We ran DFT-PBE on SiO₂ [No. 198] and found that its calculated smallest direct gap is 5.630 eV. As measured, SiO2 (P42/mnm) has an optical gap of 8.75 eV (single crystal, 290 K, optical absorption threshold).
We ran PET-MAD-S 1.6 (machine-learned potential) on LiZn4PBi2 [P4/mmm] (at 4.5 GPa) and found that its volume is 24.2 Å³ per atom.
We ran DFT (LDA) on TiNbCu3 [I4mm] (+1.5% biaxial strain in the (001) plane) and found that its density of states within about 0.2 eV of the Fermi level is 0.633 states/eV per atom and its largest spin moment on one atom is 0.000 μB.
We ran DFT-PBEsol on Pt2PbSi [Pmc21] (on the lattice of Pt2GeSi) and found that its density of states within about 0.2 eV of the Fermi level is 0.201 states/eV per atom.
When chalcopyrite CuInS₂ [No. 122] is calculated with PBEsol0, the calculated band gap is 1.72 eV. When it is measured, the band gap is 1.53 eV (chalcopyrite, 300 K).
We ran DFT-PBEsol on Ti2RuFeO6 [R3] and found that its lattice constant a is 4.781 Å, its lattice constant c is 14.50 Å, its density is 6.052 g/cm³, its mean distance to the nearest neighbour is 1.934 Å, its shortest distance from Ti to its first shell of neighbours is 1.927 Å and its longest distance from Ti to its first shell of neighbours is 2.056 Å.
When rock-salt ZnTe [Fm-3m] is calculated with DFT-PBEsol, the bulk modulus is 65 GPa. In the lab, ZnTe (zincblende, F-43m) shows a bulk modulus of 51 GPa.
When HfTi2NbO8 [Cmmm] (on the lattice of HfTi2VO8) is calculated with DFT-PBEsol (remark: doubtful), the density of states within about 0.4 eV of the Fermi level is 0.350 states/eV per atom.
When BiOF [No. 166] is calculated with DFT-PBEsol, the static dielectric constant is 32.7.
When CoNiSi₂ [No. 25] (-0.5% [001] uniaxial strain) is calculated with DFT-PBEsol, the net magnetic moment is 0.07 μB per atom.
When a two-dimensional crystal of Sn₂NBr (+0.8% in-plane uniaxial strain perpendicular to the shortest lattice vector) is calculated with DFT-PBE, the ionization potential is 5.43 eV.
When In₂PAs [No. 115] is calculated with DFT-PBEsol, the lattice constant a is 4.230 Å, the lattice constant c is 5.979 Å, the density is 5.209 g/cm³ and the mean distance to the nearest neighbour is 2.576 Å.